When In2GeSiO7 (C2/m) (C2/m-type order, 100% pairs of dissimilar atoms) is calculated with PBE0@PBE, the computed band gap is 5.0 eV.
We ran WC on BaSrTi2O6 (P4mm) (remark: doubtful: it includes the strain energy of another functional's geometry) and found that its formation energy per atom is -3.5 eV per atom.
We ran r2SCAN meta-GGA on stannite Cu2HgSnSe4 (I-42m) (+4.5% uniaxial strain along [001]) and found that its E_strained − E_unstrained is 5.648 meV per atom and its uniaxial stress σ (positive in tension) is 1.727 GPa.
We ran MEAM (force field) on dhcp Al (P63/mmc) (+2% biaxial strain in the (0001) plane) (remark: without LO-TO splitting) and found that its top zone-centre optical mode is 314 cm⁻¹.
When K2BaMgP2O8 (P-3m1) is calculated with DFT (PBEsol), the mean atomic volume is 13 Å³/atom.
When AlV3O6 (R3) is calculated with SevenNet-0 (machine-learned potential), the elastic tensor component C44 is 39.69 GPa, the Poisson's ratio ν_H in the Hill approximation is 0.394, the longitudinal sound speed in the polycrystalline material is 7.279 km s⁻¹, the polycrystalline transverse sound velocity is 3.043 km s⁻¹ and the elastic Debye temperature θ_D is 471.5 K.
We ran RPBE on SnSiS4 (C2) and found that its electron band mass is 0.78 mₑ.
When BaGd2S4 (Pnma) is calculated with PBE+U, the lattice parameter along the a axis is 12.36 Å, the b lattice parameter is 4.102 Å and the c-axis lattice parameter is 14.71 Å.
We ran GFN1-xTB (tight binding) on BN (P-6m2) and found that its lowest optical-branch frequency at the BZ center (negative for an imaginary mode) is 11.06 cm⁻¹.
We ran LAK on a two-dimensional (2D) nanosheet of Sb2SeTe2 (-1.5% in-plane biaxial strain) (remark: doubtful) and found that its ionization potential (IP) is 4.6 eV.
When Ga6Al2TeSe7 (P3m1) is calculated with r2SCAN meta-GGA (remark: doubtful: it includes the strain energy of another functional's geometry), the formation energy per atom is -0.7 eV per atom.
In the lab, unstrained Si3N4 (amorphous) shows a band gap of 5.0 eV (298 K). When willemite-II Si3N4 (I-43d) (+1% biaxial strain in the (111) plane) is calculated with DFT (PBE), the computed band gap is 3.9 eV.
When CuAlCr4S8 (F-43m) ((001) biaxial strain, ε = -1.5%) is calculated with CHGNet 0.3.0 (machine-learned potential), the mean atomic volume is 17 Å³/atom.
We ran r2SCAN meta-GGA on murashkoite (FeP) ((001) biaxial strain, ε = +2%) (remark: not the ground state) and found that its magnetic moment per atom is 0.3 μ_B/atom.
When ScInAlN3 (P3m1) is calculated with MS2 (remark: doubtful: it includes the strain energy of another functional's geometry), the formation energy per atom is -0.9 eV per atom.
Experimentally, unstrained KTa0.5Nb0.5O3 (alloy) has a band gap of 3.6 eV. We ran PBEsol0 on K2TaNbO6 (P4/mmm) (strained +3.6% in shear between [001] and [100]) and found that its computed band gap is 3.6 eV.
We ran rSCAN on ScInAl2N4 (P3m1) ((11-20) biaxial strain, ε = -2.25%) and found that its hole effective mass m_h* harmonically averaged over directions is 0.789 mₑ, its E_strained − E_unstrained is 12.13 meV per atom and its mean in-plane stress σ_∥ (positive = tensile) is -6.563 GPa.
In the lab, unstrained NbO2 (tetragonal, I41/a) shows a density of 5.9 g/cm³ (theoretical density). When NbO2 (I4_1/a) ((001) biaxial strain, ε = +0.75%) is calculated with DFT (PBEsol), the lattice parameter along the a axis is 9.673 Å, the c-axis lattice parameter is 5.952 Å, the crystal density is 5.959 g/cm³, the average nearest-neighbor distance is 1.954 Å, the smallest first-neighbour distance of niobium is 1.933 Å and the largest Nb–ligand distance in the first coordination shell is 2.165 Å.
When PdNi3Ge2Si2 (Pm) ((010) biaxial strain, ε = +1.5%) is calculated with DFT (PBE), the lattice parameter along the a axis is 5.503 Å, the b lattice parameter is 3.354 Å, the c-axis lattice parameter is 5.974 Å, the crystal density is 7.288 g/cm³, the average nearest-neighbor distance is 2.362 Å and the smallest first-neighbour distance of palladium is 2.380 Å.
We ran rev-vdW-DF2 on TiSeTe (P-6m2) and found that its mean atomic volume is 24 Å³/atom.
In experiments on FePt (P4/mmm), the volume is 13.70 Å³/atom (diffraction). When FePt (Pm-3m) is calculated with DFT (PBE) (remark: not the ground state), the mean atomic volume is 14 Å³/atom.
We ran rev-vdW-DF2 on YGe2InTe5 (P3m1) ((0001) biaxial strain, ε = -1%) (remark: doubtful: the gap is so narrow that the bands may be crossed or inverted) and found that its computed band gap is 0.1 eV.
When ZrCoAs (F-43m) is calculated with r2SCAN meta-GGA, the bulk elastic modulus is 165 GPa.
Measurements on GaN (P63mc) find a C33 of 398 GPa (wurtzite, single crystal, bulk), a C44 of 105 GPa (single crystal, 300 K), a Poisson's ratio of 0.23 (biaxial strain, survey of literature data, x-ray lattice strain), a Knoop hardness of 10.8 GPa (wurtzite, 300 K), a longitudinal speed of sound of 7.8 km/s (from the single-crystal elastic constants) and a transverse speed of sound of 4.44 km/s (from the single-crystal elastic constants). We ran DFT (PBEsol) on wurtzite GaN and found that its elastic tensor component C33 is 383.3 GPa, its elastic tensor component C44 is 92.11 GPa, its Poisson's ratio ν_H in the Hill approximation is 0.259, its hardness (Vickers, empirical estimate) is 16.34 GPa, its longitudinal sound speed in the polycrystalline material is 7.374 km s⁻¹ and its polycrystalline transverse sound velocity is 4.205 km s⁻¹.
We ran DFT (PBE) on BaMnPBi (I4/mmm) (remark: not the ground state) and found that its magnetic moment per atom is 0.9 μ_B/atom.
We ran WC on Sn2Si (Imma) (+1% uniaxial strain along [010]) and found that its N(E) within ~0.2 eV of E_F is 0.100 states/eV per atom.
When Rb2FBr (P4/mbm) (external pressure of 8 GPa) is calculated with DFT (PBE), the mean atomic volume is 24 Å³/atom.
When CoPtPdNi (Pm) ((001) biaxial strain, ε = -0.5%) is calculated with EAM (force field), the E_strained − E_unstrained is 0.299 meV per atom and the mean in-plane stress σ_∥ (positive = tensile) is -0.742 GPa.
We ran DFT-LDA on TaNbW2S8 (Pmm2) and found that its N(E) within ~0.4 eV of E_F is 0.418 states/eV per atom.
When IrCo2Ag (P3m1) is calculated with PET-OMat-S (machine-learned potential), the mean atomic volume is 14 Å³/atom.
We ran MACE-MPA-0 (machine-learned potential) on Hg2SSe (P4/mmm) (remark: doubtful: it includes the strain energy of another functional's geometry) and found that its formation energy per atom is 0.0 eV per atom.
We ran GLLB-SC on ZrSi3O8 (Fmm2) (remark: doubtful) and found that its hole effective mass m_h* harmonically averaged over directions is 2.602 mₑ.